Within r2SCAN+rVV10, orthorhombic AsPO5 (space group P2_12_12_1, no. 19) is found to have an E_f of -1.80 eV/atom.
orthorhombic barium iron oxide (Ba3Fe2O5) (space group Immm, no. 71) was studied in r2SCAN+U, where its E_f equals -2.36 eV/atom.
trigonal Ce3SbSe2 (space group P-3m1, no. 164) was studied in DFT-r2SCAN, where its E_f equals -1.90 eV/atom.
Within DFT-HSE06, bixbyite In2O3 (space group Ia-3) is found to have an E_f of -1.63 eV/atom. In the lab, it shows a formation enthalpy of -925.8 kJ/mol, or -1.919 eV/atom (298 K, Kubaschewski thermochemical tables).